Computed values

crystal  symmetry  case  theory  result  measured
BiInWSe5  P3  -  r2SCAN+rVV10  magnetic moment 0.00 μ_B/atom  -
GeAs2S5  Pba2  -  r2SCAN+rVV10  calculated electronic band gap 1.66 eV  -
CuScS2  P3m1  -  r²SCAN  mass per unit volume 3.96 g/cm3; formation energy with respect to competing phases -30 meV atom⁻¹; cohesive energy per atom 4.95 eV per atom  -
MgMnPd2  Pmma  -  r²SCAN  lowest energy among non-FM spin configurations, referenced to FM -23 meV per magnetic atom  -
Cu2ZnO2  Pna21  -  r²SCAN  mass per unit volume 6.19 g/cm3; formation energy with respect to competing phases 84 meV atom⁻¹; cohesive energy per atom 3.87 eV per atom  -
ScTaO3S  P-1  -  r2SCAN+rVV10  formation energy with respect to competing phases 58 meV atom⁻¹; cohesive energy per atom 7.01 eV per atom  -
Ti2(CN2)3  R-3c  double counting: fixed, bands: pbesol, kelvin: 600  PBEsol+DMFT at 600 K with a fixed double counting  DMFT magnetic-ion character of the band-edge states (lesser of the two edge values, 0 if there is no gap or a broad band defines it) 0.00 %  -
BaCrMoTe4  P-1  -  r²SCAN  maximum local magnetic moment 3.20 μ_B; Js 0.00 T; lowest energy among non-FM spin configurations, referenced to FM -33 meV per magnetic atom  -
FeMo3S8  Pm  -  r²SCAN  mass per unit volume 4.44 g/cm3; formation energy with respect to competing phases 49 meV atom⁻¹; cohesive energy per atom 4.58 eV per atom; N(EF) 0.10 per eV per atom  -
Na4MoSe5  P1  -  r²SCAN  average volume per atom 26.6 Å3/atom  -
GaSi  R-3m  -  r²SCAN  mass per unit volume 3.76 g/cm3; formation energy with respect to competing phases 114 meV atom⁻¹; cohesive energy per atom 3.64 eV per atom; N(EF) 0.23 per eV per atom  -
ZrWN2  C2/m  (31-1) face  r²SCAN  surface energy 1.74 J m-2  -
CaVN2  P4/nmm  -  r²SCAN  formation energy -1.27 eV per atom  -
cubic cobalt diselenide  -  compare: elements  LDA  volume V calculated within the local density approximation (LDA) 15.30 Å3/atom; E_form calculated within the LDA -0.413 eV per atom; maximum atomic moment m_max within the LDA 0.00 μ_B  volume 16.76 Å³/atom (diffraction), formation enthalpy -105.5 kJ/mol (298.15 K, selected mean of calorimetric and electrochemical cell values)
FePd2Al3  P4/mmm  -  r²SCAN  modulus of rigidity 76 GPa; Young's modulus E 195 GPa  -
BaNi2Al  P2/m  -  r²SCAN  maximum local magnetic moment 0.31 μ_B; Js 0.00 T; abs(P(EF)) 3 %  -